First-principles data

At the PET-OMat-S (machine-learned potential) level, intermetallic FeNiCdPb (space group No. 99) shows a shear modulus (Hill average) of 10.97 GPa, a Young's modulus (Hill average) of 31.36 GPa, an elastic constant C11 of 89.43 GPa, an elastic constant C12 of 74.70 GPa, an elastic constant C13 of 66.82 GPa and an elastic constant C33 of 80.32 GPa.

At the MACE-MPA-0 (machine-learned potential) level, W₂VGeSi₅ (space group No. 8) shows a shear modulus (Hill average) of 154.4 GPa, a Young's modulus (Hill average) of 380.6 GPa, a Poisson's ratio (Hill average) of 0.233, a longitudinal speed of sound in a polycrystal of 7.171 km/s, a transverse speed of sound in a polycrystal of 4.233 km/s and an elastic Debye temperature of 586.1 K.

At the RPBE level, PbSe (space group Fm-3m) (on the lattice of PbS) shows a shear modulus (Hill average) of 31.17 GPa, a Young's modulus (Hill average) of 80.57 GPa, an elastic constant C11 of 161.3 GPa, an elastic constant C12 of 16.33 GPa, an elastic constant C44 of 16.27 GPa and a Poisson's ratio (Hill average) of 0.292. In experiments on unstrained PbSe (Fm-3m), the shear modulus is 26.2 GPa (isotropic average of measured elastic constants), the Young's modulus is 64.8 GPa, the C12 is 19.3 GPa (300 K) and the Poisson's ratio is 0.291 (isotropic average of measured elastic constants). In experiments on unstrained PbSe (cubic, Fm-3m), the C44 is 15.53 GPa (single crystal, 298 K). In experiments on unstrained PbSe (rock salt, Fm-3m), the C11 is 123.7 GPa (298 K).

At the PW91 level, wurtzite aluminium arsenide (space group No. 186) shows a shear modulus (Hill average) of 38.89 GPa, a Young's modulus (Hill average) of 97.92 GPa, an elastic constant C11 of 124.9 GPa, an elastic constant C12 of 45.38 GPa and an elastic constant C13 of 31.62 GPa. When AlAs (F-43m) is measured, the shear modulus is 44 GPa and the Young's modulus is 116 GPa.

At the SevenNet-0 (machine-learned potential) level, bismuth ruthenium cobalt oxide (Bi₂RuCoO₆) (space group No. 123) shows a shear modulus (Hill average) of 16.73 GPa, a Young's modulus (Hill average) of 48.63 GPa, an elastic constant C11 of 204.9 GPa, an elastic constant C12 of 124.4 GPa, an elastic constant C13 of 169.8 GPa and an elastic constant C33 of 313.9 GPa.

At the MACE-MPA-0 (machine-learned potential) level, hafnium tantalum niobium oxide (HfTa₂NbO₈) (space group No. 44) shows a shear modulus (Hill average) of 74.12 GPa, a Young's modulus (Hill average) of 201.2 GPa, a Poisson's ratio (Hill average) of 0.357, a longitudinal speed of sound in a polycrystal of 6.240 km/s, a transverse speed of sound in a polycrystal of 2.940 km/s and an elastic Debye temperature of 426.9 K.

At the PET-OMAD-S (machine-learned potential) level, intermetallic AuAg (space group No. 166) shows a shear modulus (Hill average) of 35.05 GPa, a Young's modulus (Hill average) of 96.93 GPa, a Poisson's ratio (Hill average) of 0.383, a longitudinal speed of sound in a polycrystal of 3.495 km/s, a transverse speed of sound in a polycrystal of 1.523 km/s and an elastic Debye temperature of 200.1 K.

At the PET-OMat-S (machine-learned potential) level, La2MnAlO6 (space group P4/mmm) shows a shear modulus (Hill average) of 82.30 GPa, a Young's modulus (Hill average) of 211.4 GPa, an elastic constant C11 of 289.1 GPa, an elastic constant C12 of 111.8 GPa, an elastic constant C13 of 130.4 GPa and an elastic constant C33 of 181.3 GPa.

At the GFN1-xTB (tight binding) level, gallium monophosphide shows a shear modulus (Hill average) of 39.49 GPa, a Young's modulus (Hill average) of 99.42 GPa, an elastic constant C11 of 105.5 GPa, an elastic constant C12 of 50.24 GPa, an elastic constant C44 of 50.15 GPa and a Poisson's ratio (Hill average) of 0.259. When it is measured, the shear modulus is 56 GPa (polycrystal, 298 K), the Young's modulus is 139 GPa (polycrystal, 298 K), the C11 is 141.2 GPa (cubic ZnS structure), the C12 is 62.5 GPa (cubic, single crystal), the C44 is 70.47 GPa (single crystal, 300 K) and the Poisson's ratio is 0.307 (zincblende).

According to MACE-MPA-0 (machine-learned potential), half-Heusler LuPtBi has a shear modulus (Hill average) of 31.61 GPa, a Young's modulus (Hill average) of 86.20 GPa, an elastic constant C11 of 160.7 GPa, an elastic constant C12 of 77.45 GPa, an elastic constant C44 of 26.26 GPa and a Poisson's ratio (Hill average) of 0.363.

At the PBEsol level, OsSe2 (space group Pnnm) shows a shear modulus (Hill average) of 98.10 GPa and a Young's modulus (Hill average) of 245.1 GPa.

At the PBEsol level, zinc-blende InP (space group F-43m) shows a shear modulus (Hill average) of 32.28 GPa, a Young's modulus (Hill average) of 83.44 GPa, an elastic constant C11 of 94.83 GPa, an elastic constant C12 of 53.16 GPa and an elastic constant C44 of 43.29 GPa. Experimentally, it has a shear modulus of 34 GPa, a Young's modulus of 89 GPa, a C11 of 102.2 GPa (single crystal, 298 K), a C12 of 57.6 GPa (cubic ZnS structure) and a C44 of 46 GPa (cubic ZnS structure).

According to PET-OMat-S (machine-learned potential), aluminum(III) oxide (space group No. 43) has a shear modulus (Hill average) of 113.1 GPa, a Young's modulus (Hill average) of 283.7 GPa, a Poisson's ratio (Hill average) of 0.255, a longitudinal speed of sound in a polycrystal of 9.340 km/s, a transverse speed of sound in a polycrystal of 5.360 km/s and an elastic Debye temperature of 865.1 K. In the lab, Al2O3 (R-3c) shows a longitudinal speed of sound of 10.88 km/s (295 K, Voigt-Reuss-Hill average of measured elastic constants). In the lab, Al2O3 (alumina) shows a Poisson's ratio of 0.22 (298 K). In the lab, Al2O3 (corundum, R-3c) shows a shear modulus of 163.2 GPa (298 K, isotropic average). In the lab, Al2O3 (phase not stated) shows a Young's modulus of 386 GPa (ceramic, 99.8% alumina) and a transverse speed of sound of 6.16 km/s. In the lab, Al2O3 (sapphire, R-3c) shows a Debye temperature of 980 K (approximate, synthetic sapphire).

According to PET-OMat-S (machine-learned potential), PtMg2 (space group Fm-3m) has a shear modulus (Hill average) of 19.63 GPa, a Young's modulus (Hill average) of 54.12 GPa, an elastic constant C11 of 104.9 GPa, an elastic constant C12 of 58.81 GPa and an elastic constant C44 of 17.63 GPa.

According to MACE-MPA-0 (machine-learned potential), rutile molybdenum(IV) oxide (space group No. 136) has a shear modulus (Hill average) of 68.09 GPa, a Young's modulus (Hill average) of 185.1 GPa, an elastic constant C11 of 253.4 GPa, an elastic constant C12 of 198.6 GPa, an elastic constant C13 of 183.3 GPa and an elastic constant C33 of 357.4 GPa.

According to PET-MAD-S 1.6+D3(BJ) (machine-learned potential), ordered Sc₀.₅In₀.₅N (space group No. 166) has a shear modulus (Hill average) of 119.5 GPa, a Young's modulus (Hill average) of 299.0 GPa, an elastic constant C11 of 396.4 GPa, an elastic constant C12 of 113.3 GPa, an elastic constant C13 of 100.6 GPa and an elastic constant C33 of 384.4 GPa.

According to PBE+rVV10L, wurtzite CdTe (space group P63mc) has a shear modulus (Hill average) of 12.09 GPa, a Young's modulus (Hill average) of 32.78 GPa, an elastic constant C11 of 54.64 GPa, an elastic constant C12 of 31.86 GPa and an elastic constant C13 of 25.65 GPa. In experiments on CdTe (F-43m), the shear modulus is 14.2 GPa. In experiments on CdTe (zincblende, F-43m), the Young's modulus is 37 GPa.

According to PET-OMat-S (machine-learned potential), TaTi2NiSi4 (space group Pm) has a shear modulus (Hill average) of 68.27 GPa and a Young's modulus (Hill average) of 178.4 GPa.

At the MACE-MPA-0 (machine-learned potential) level, ordered MgS₀.₇₅Te₀.₂₅ (space group No. 156) shows a shear modulus (Hill average) of 15.28 GPa, a Young's modulus (Hill average) of 41.35 GPa, an elastic constant C11 of 67.44 GPa, an elastic constant C12 of 36.50 GPa, an elastic constant C13 of 33.30 GPa and an elastic constant C33 of 81.25 GPa.

According to MACE-MPA-0 (machine-learned potential), intermetallic PtMn₃ (space group No. 221) (in the PtNi₃ lattice) has a shear modulus (Hill average) of 116.1 GPa, a Young's modulus (Hill average) of 283.2 GPa, an elastic constant C11 of 260.4 GPa, an elastic constant C12 of 122.1 GPa, an elastic constant C44 of 164.2 GPa and a Poisson's ratio (Hill average) of 0.219.

According to MACE-MPA-0 (machine-learned potential), Na3H6TaO7 (space group R3) has a shear modulus (Hill average) of 20.05 GPa, a Young's modulus (Hill average) of 50.61 GPa, an elastic constant C11 of 56.68 GPa, an elastic constant C12 of 21.18 GPa, an elastic constant C13 of 20.37 GPa and an elastic constant C33 of 86.87 GPa.

According to MACE-MPA-0 (machine-learned potential), ordered Ta₀.₅Nb₀.₅Al₃ (space group No. 12) has a shear modulus (Hill average) of 116.4 GPa, a Young's modulus (Hill average) of 281.3 GPa, a Poisson's ratio (Hill average) of 0.208, a longitudinal speed of sound in a polycrystal of 7.321 km/s, a transverse speed of sound in a polycrystal of 4.444 km/s and an elastic Debye temperature of 588.3 K.

According to PET-OMAD-S (machine-learned potential), Ge₃Si₈C (space group No. 8) has a shear modulus (Hill average) of 40.30 GPa, a Young's modulus (Hill average) of 104.0 GPa, a Poisson's ratio (Hill average) of 0.290, a longitudinal speed of sound in a polycrystal of 6.538 km/s, a transverse speed of sound in a polycrystal of 3.554 km/s and an elastic Debye temperature of 436.9 K.

At the MACE-MPA-0 (machine-learned potential) level, ordered K₀.₅Li₀.₅TaS₃ (space group No. 65) shows a shear modulus (Hill average) of 36.26 GPa, a Young's modulus (Hill average) of 91.67 GPa, a Poisson's ratio (Hill average) of 0.264, a longitudinal speed of sound in a polycrystal of 4.971 km/s, a transverse speed of sound in a polycrystal of 2.815 km/s and an elastic Debye temperature of 333.7 K.